DFT results

HSE06 gives rhombohedral FeBiO₃ a theoretical band-gap energy of 3.55 eV. r²SCAN+U predicts that AgNi₃Fe₂O₁₀B₂ (P2₁/c) has a shear modulus μ of 71 GPa and a Young's modulus (Y) of 188 GPa. r²SCAN predicts that Sn₂₉Si₅ (F4̄3m) has a net magnetic moment μ of 0.00 μ_B/atom. r²SCAN predicts that LiV3Rh4Sb4 (P-43m) has a net magnetic moment μ of 0.00 μ_B/atom. r²SCAN+rVV10 gives GeTeS (P1̄) a V/N of 29.3 Å3/atom. r²SCAN gives the (103) surface of AlFe₈TaHf₂ (P4̄m2) a γ_surf of 2.53 J/m2. r²SCAN predicts that the (0001) surface of MnAs₂O₆ (P3̄1m) has a γ_surf of 0.93 J/m2. r²SCAN gives Ba2CoO4 (P21/c) a V/N of 16.9 Å3/atom. In experiments on it, the volume is 16.64 Å³/atom (293 K, diffraction). PBEsol+DMFT at 600 K with a fixed double counting, paramagnetic predicts that V3Ni20B6 (Fm-3m) (double counting: fixed, bands: pbesol, kelvin: 600) has a PM-state E_gap (DMFT) of 0.0 eV, a ratio of the DMFT effective mass to the band mass of 1.38, a Sommerfeld coefficient γ per formula unit from DMFT of 81.3 mJ/(mol K²), a maximum persistent local magnetic moment along one axis in the paramagnetic state (DMFT) of 0.40 Bohr magnetons and a maximum DMFT instantaneous local moment √⟨m_z²⟩ of 1.97 Bohr magnetons. r²SCAN+U predicts that Ni₄ZnO₈ (R3̄m) has a shear modulus μ of 65 GPa and a Young's modulus (Y) of 166 GPa. r²SCAN gives Zr₉C₈Sb₂ (P6̄m2) a ρ_calc of 6.58 g/cm3, a ΔE vs. competing phases of 39 meV/atom, an energy of cohesion of 7.08 eV per atom and a density of states at the Fermi level of 0.24 per eV per atom. r²SCAN predicts that CaNdNi6 (Pm) has a V/N of 14.4 Å3/atom. r²SCAN+rVV10 gives MgCoSb6 (C2/c) a net magnetic moment μ of 0.00 μ_B/atom. r²SCAN+U gives Ba6Ni5O15 (R32) a V/N of 13.9 Å3/atom. PBEsol gives Al₂Mn₆Ti₃Si₂ (R3̄m) a theoretical band-gap energy of 0.00 eV. r²SCAN+rVV10 gives Mo₂Cr₂Te₅ (P1̄) a ρ_calc of 6.87 g/cm3, a ΔE vs. competing phases of 92 meV/atom, an energy of cohesion of 3.83 eV per atom and a density of states at the Fermi level of 0.20 per eV per atom.